First-principles data

Crystal & Symmetry & Functional & Mean atomic volume [A^3/atom] & measured \\
\hline
V5F18 & P-31m & r2SCAN+U & 16.1 & - \\
RbKMg2P2 & P4/nmm & r2SCAN+rVV10 & 25.4 & - \\
ThI3F & C2/m & rev-vdW-DF2 & 35.6 & - \\
TiSnTe & P4/nmm & r²SCAN & 22.5 & - \\
Sr2CsSb & #225 & r2SCAN+rVV10 & 36.3 & - \\
Nb5Si3 & #140 & PBE & 16.1 & volume = 15.91 Å³/atom (diffraction) \\
MoCl3 & #162 & r2SCAN+U & 26.6 & MoCl3 (C2/c): volume = 22.32 Å³/atom (diffraction) \\
Fe2MnN3 & #119 & r²SCAN & 10.8 & - \\
LiLaO2 & P21/c & r²SCAN & 13.1 & - \\
BiPdCa & #62 & r²SCAN & 24.2 & - \\
Th6GdCe2 & #107 & r²SCAN & 31.8 & - \\
MoK2O4 & #12 & r²SCAN & 18.1 & volume = 18.21 Å³/atom (diffraction) \\